C₁₇H₁₅CdNO₆ in C2/c, No. 15; r²SCAN+rVV10 shifted to the HSE06 gap; index of refraction at 589 nm for light polarized perpendicular to the ab-plane 1.56; n (E ∥ a, λ = 589 nm) 1.87; refractive index at 589 nm for light polarized along b 1.99
CoSn$_{3}$(PO$_{4}$)$_{4}$ in Pm, no. 6; r²SCAN+U; avg. Bader vol. (Co) 10.4 Å³; avg. Bader vol. (Sn) 12.9 Å³; avg. Bader vol. (P) 2.8 Å³; avg. Bader vol. (O) 15.3 Å³
Cu$_{3}$MnO$_{6}$ in P2$_{1}$/c, no. 14; r²SCAN+U; logarithmic derivative of the magnetic moment with respect to volume 0.14; bulk modulus −V(∂P/∂V) 148 GPa
RbGaH$_{3}$ in Imm2, no. 44; HSE06; calculated smallest valence-to-conduction band separation at the same k-point 4.36 eV; calculated E$_{g}$ (with SOC) 4.04 eV
K₂SrZnBi₂ in Pmc2₁, orthorhombic; r²SCAN+rVV10; mean Bader charge on potassium atoms 0.71 e; mean Bader charge on strontium atoms 1.38 e; mean Bader charge on zinc atoms 0.09 e; mean Bader charge on bismuth atoms -1.44 e
Ba$_{2}$AgP in R3m, no. 160; r²SCAN+rVV10; distance to the convex hull 136 meV per atom; cohesion energy 3.54 eV per atom; mass per unit volume 4.57 g/cm^3
Tl$_{3}$PaV$_{2}$S$_{6}$ in C2/m, no. 12; r²SCAN; calculated smallest valence-to-conduction band separation at the same k-point 0.46 eV; calculated E$_{g}$ (with SOC) 0.34 eV
La$_{2}$ScPd$_{4}$Al$_{3}$ in P-4m2, no. 115; r²SCAN; interband ε$_{2}$ at 3 eV 8.2; interband ε$_{2}$ at 5 eV 7.1
Rb$_{2}$SbOF$_{5}$ in I4mm, no. 107; HSE06; calculated smallest valence-to-conduction band separation at the same k-point 5.15 eV; calculated E$_{g}$ (with SOC) 5.14 eV; calculated E$_{g}$^dir (with SOC) 5.14 eV
MgWRh$_{2}$ in P4/mmm, no. 123; r²SCAN; Rh-site V$_{zz}$ 5.20 ×10²¹ V/m²; Rh-site field-gradient asymmetry parameter 0.00
PdAg$_{5}$ in Immm, no. 71; r²SCAN; ΔH$_{f}$ 0.03 eV per atom
IrGa$_{2}$ in Pnma, no. 62; r²SCAN; Fermi-level density of states 0.19 per eV per atom
Ca$_{5}$MgZn$_{6}$ in Immm, no. 71; r²SCAN; 450 nm reflectance 59 %; 550 nm reflectance 57 %; 633 nm reflectance 57 %; 650 nm reflectance 60 %
Ti$_{2}$Mo$_{4}$Si$_{5}$ in Ibam, no. 72; r²SCAN; interband ε$_{2}$ at 3 eV 18; interband ε$_{2}$ at 5 eV 11
Pd$_{8}$Sb$_{2}$S in C2/m, no. 12; r²SCAN; real part of the dielectric function at 633 nm -1.8; imaginary part of the dielectric function at 633 nm 15
C$_{12}$H$_{10}$Br$_{2}$CdN$_{4}$S$_{2}$ in C2/c, no. 15; r²SCAN+rVV10; elastic stiffness constant C$_{11}$ 40.2 GPa; elastic stiffness constant C$_{12}$ 12.0 GPa; elastic stiffness constant C$_{13}$ 11.5 GPa; elastic stiffness constant C$_{22}$ 74.5 GPa; elastic stiffness constant C$_{23}$ 14.5 GPa; elastic stiffness constant C$_{33}$ 22.6 GPa
HfPd$_{2}$Bi in P4/mmm, no. 123; r²SCAN; 450 nm reflectance 48 %; 550 nm reflectance 50 %; 633 nm reflectance 57 %; 650 nm reflectance 57 %
CrZn$_{6}$ in Fm-3m, no. 225; r²SCAN; maximum spin moment within an atomic sphere 2.84 μ_B
ScCo$_{2}$RuC in P4/mmm, no. 123; r²SCAN; closest Co–C contact distance 1.92 Å; closest Ru–C contact distance 2.01 Å; closest Sc–Ru contact distance 2.71 Å
Y$_{3}$Pd$_{3}$Cu in Imm2, no. 44; r²SCAN; compression modulus 91 GPa
SrFe$_{2}$O(BO$_{3}$)$_{2}$ in R32, no. 155; r²SCAN+U; m$_{e}$* in the ab plane 40 m_e
B-V$_{2}$O$_{5}$; HSE06; calculated smallest valence-to-conduction band separation at the same k-point 2.82 eV; calculated E$_{g}$ (with SOC) 2.64 eV; vs expt.: V2O5 (Pmmn): smallest direct gap = 2.3 eV (powder, diffuse reflectance), band gap = 2.2 eV (indirect)
La$_{3}$PtCu in C2/m, no. 12; r²SCAN; d$_{NN}$(Cu–Cu) 2.50 Å; closest La–Pt contact distance 2.91 Å; closest La–Cu contact distance 2.95 Å
Ba$_{2}$Pt$_{4}$AuGe$_{3}$ in P-4m2, no. 115; r²SCAN; ρλ figure of merit along the worst transport axis 41.1 ×10⁻¹⁶ Ω m²